B7Mg in C2/m, Sb_Mg (12-fold site), site fraction 1/8 / r²SCAN / unit-cell parameter a: 10.07 Å / lattice parameter b: 10.60 Å / unit-cell parameter c: 5.995 Å / average nearest-neighbor distance at the 12-coordinate dopant site: 2.422 Å / ΔV_atom/V_atom: 2.414 %
HfO8TiV2, thin film exposing the (100) face, ≈10-Å-thick layer, indices in the ordered crystal's lattice basis / GGA-PBEsol / unit-cell parameter a: 5.929 Å / lattice parameter b: 6.574 Å / mean NN distance: 1.865 Å / vertical height h between the lowest and highest atoms: 9.049 Å
Nb5Si3 in Fmmm, Li_Si (site 2 of 3), site fraction 1/12 / r²SCAN / unit-cell parameter a: 9.313 Å / lattice parameter b: 9.303 Å / unit-cell parameter c: 11.88 Å / average nearest-neighbor distance at the 9-coordinate dopant site: 2.599 Å / ΔV_atom/V_atom: -0.111 %
KPZn in P6_3/mmc, Se_P, site fraction 1/8 / r²SCAN / unit-cell parameter a: 4.080 Å / unit-cell parameter c: 10.23 Å / average nearest-neighbor distance at the 3-coordinate dopant site: 2.527 Å / ΔV_atom/V_atom: 1.809 %
AsSn2Te in R-3m, I_Te, site fraction 1/7 / r²SCAN / unit-cell parameter a: 4.252 Å / unit-cell parameter c: 21.45 Å / average nearest-neighbor distance at the 6-coordinate dopant site: 3.294 Å / ΔV_atom/V_atom: 1.674 %
Ga6In2SSe7, I_Se (site 1 of 7) in a sheet, site fraction 1/14 / r²SCAN / unit-cell parameter a: 3.835 Å / lattice parameter b: 13.37 Å / vertical height h between the lowest and highest atoms: 5.354 Å / average nearest-neighbor distance at the 3-coordinate dopant site: 2.960 Å / relative variation of the area per atom: 1.641 %
BCo in I4_1/amd / GGA-PBEsol / unit-cell parameter a: 2.916 Å / unit-cell parameter c: 14.30 Å
Au4Mn2Pd3 in C2/m / r²SCAN (remark: not the ground state) / unit-cell parameter a: 9.003 Å / lattice parameter b: 4.014 Å / unit-cell parameter c: 8.451 Å / ρ: 13.98 g cm⁻³ / mean NN distance: 2.792 Å / conventional unit cell angle β: 108.8 °
MgMnF4 in P21/c, Cl substituting for F (next to 1 Mg and 2 Mn), 1 in 24 / HSE06 / unit-cell parameter a: 5.773 Å / lattice parameter b: 4.860 Å / unit-cell parameter c: 5.735 Å / average nearest-neighbor distance at the 3-coordinate dopant site: 2.347 Å / ΔV_atom/V_atom: 2.929 %
Ca2SnTe3 in Immm / HSE06 / unit-cell parameter a: 4.517 Å / lattice parameter b: 6.373 Å / unit-cell parameter c: 13.60 Å / ρ: 4.933 g cm⁻³ / mean NN distance: 3.187 Å / mean interatomic distance between tin and its 6 nearest neighbouring atoms: 3.197 Å
CoGa2Hf6 in P-62m / r²SCAN / unit-cell parameter a: 7.723 Å / unit-cell parameter c: 3.324 Å
O6Pb2RuSr in P2_1/c / GGA-PBEsol / unit-cell parameter a: 5.609 Å / lattice parameter b: 6.188 Å / unit-cell parameter c: 9.937 Å / ρ: 8.078 g cm⁻³ / mean NN distance: 2.067 Å / conventional unit cell angle β: 123.6 °
ramsdellite O2Ti in Pnma, Lu_Ti, site fraction 1/8 / HSE06 / unit-cell parameter a: 9.723 Å / lattice parameter b: 3.029 Å / unit-cell parameter c: 4.957 Å / average nearest-neighbor distance at the 6-coordinate dopant site: 2.183 Å / ΔV_atom/V_atom: 7.135 %
double perovskite Ba2BiLuO6 / r²SCAN / unit-cell parameter a: 8.532 Å
AsAuC2Ti4 in P-6m2 / r²SCAN / unit-cell parameter a: 3.132 Å / unit-cell parameter c: 12.78 Å / ρ: 7.456 g cm⁻³ / mean NN distance: 2.288 Å / shortest interatomic distance: 2.135 Å
ScAl2Si2 in P-3m1, Mn substituting for Sc, 16.7% Mn / GGA-PBEsol / unit-cell parameter a: 4.100 Å / unit-cell parameter c: 6.151 Å / average nearest-neighbor distance at the 6-coordinate dopant site: 2.686 Å / ΔV_atom/V_atom: -1.121 %
Ge2HfN8Si3 in C2/m / r²SCAN / unit-cell parameter a: 10.01 Å / lattice parameter b: 5.747 Å / unit-cell parameter c: 5.782 Å
FeCoAl2 in P4/mmm, Zn substituting for Co, 1 in 8 / r²SCAN (remark: doubtful) / unit-cell parameter a: 4.068 Å / unit-cell parameter c: 2.850 Å / average nearest-neighbor distance at the 8-coordinate dopant site: 2.584 Å / ΔV_atom/V_atom: 0.190 %
BBi2Pd6 in Fm-3m, Ge_Bi, site fraction 1/8 / r²SCAN / unit-cell parameter a: 8.379 Å / average nearest-neighbor distance at the 12-coordinate dopant site: 2.862 Å / ΔV_atom/V_atom: -1.581 %
Ag2Cs2HfSe4 in C222, Nb_Hf, site fraction 1/4 / r²SCAN / unit-cell parameter a: 6.334 Å / lattice parameter b: 14.49 Å / unit-cell parameter c: 6.306 Å / average nearest-neighbor distance at the 4-coordinate dopant site: 2.493 Å / ΔV_atom/V_atom: -0.218 %
B2CsO6Ta in Pmn2_1, Re_Ta, site fraction 1/4 / r²SCAN / unit-cell parameter a: 7.594 Å / lattice parameter b: 3.865 Å / unit-cell parameter c: 9.845 Å / average nearest-neighbor distance at the 6-coordinate dopant site: 1.949 Å / ΔV_atom/V_atom: -1.186 %
CuSnBiTe3 in P21/m / r²SCAN / unit-cell parameter a: 9.279 Å / lattice parameter b: 4.332 Å / unit-cell parameter c: 9.876 Å / ρ: 6.700 g cm⁻³ / mean NN distance: 2.858 Å / conventional unit cell angle β: 104.9 °
Pd9Ta2Zn in P4/mmm / r²SCAN / unit-cell parameter a: 3.917 Å / unit-cell parameter c: 11.73 Å
Na2In2GeSe6 in Cc / GGA-PBEsol / unit-cell parameter a: 12.60 Å / lattice parameter b: 8.234 Å / unit-cell parameter c: 12.79 Å
Be2Hf in P6/mmm / r²SCAN / unit-cell parameter a: 3.775 Å / unit-cell parameter c: 3.168 Å / ρ: 8.345 g cm⁻³ / mean NN distance: 2.351 Å / shortest interatomic distance: 2.180 Å; vs lab value: a = 3.787, c = 3.159 Å (AlB2 type), density 8.322 g/cm³ (X-ray density)
Cd2Zn25 in C2/m, closely spaced dopants / r²SCAN / unit-cell parameter a: 13.60 Å / lattice parameter b: 7.864 Å / unit-cell parameter c: 9.755 Å / d_min(Cd–Cd): 2.703 Å
InGa2AlP4 in Amm2, S substituting for P (site 6 of 6), 1 in 16 / r²SCAN / unit-cell parameter a: 3.928 Å / lattice parameter b: 7.974 Å / unit-cell parameter c: 22.16 Å / average nearest-neighbor distance at the 4-coordinate dopant site: 2.476 Å / ΔV_atom/V_atom: 0.626 %
AuCl in I4_1/amd / HSE06 / unit-cell parameter a: 7.134 Å / unit-cell parameter c: 8.991 Å; vs lab value: a = 6.734, c = 8.674 Å (single crystal)
NiY2Zn in Fm-3m, Cu_Ni, with 12.5% copper / r²SCAN / unit-cell parameter a: 6.941 Å / average nearest-neighbor distance at the 8-coordinate dopant site: 3.037 Å / ΔV_atom/V_atom: 0.616 %
In3Pt12Zr in P4/mmm, Al_In (site 2 of 2), site fraction 1/6 / r²SCAN / unit-cell parameter a: 4.008 Å / unit-cell parameter c: 15.96 Å / average nearest-neighbor distance at the 12-coordinate dopant site: 2.793 Å / ΔV_atom/V_atom: -1.068 %
Ni3Pt4Si8Ti in Pm, Ru_Pt (site 2 of 4), site fraction 1/8 / r²SCAN / unit-cell parameter a: 5.969 Å / lattice parameter b: 3.444 Å / unit-cell parameter c: 10.88 Å / average nearest-neighbor distance at the 10-coordinate dopant site: 2.613 Å / ΔV_atom/V_atom: -0.727 %
CuLiO4Sr2 in P4/mmm, K_Li, site fraction 1/4 / r²SCAN / unit-cell parameter a: 5.620 Å / unit-cell parameter c: 3.401 Å / average nearest-neighbor distance at the 4-coordinate dopant site: 2.393 Å / ΔV_atom/V_atom: 2.512 %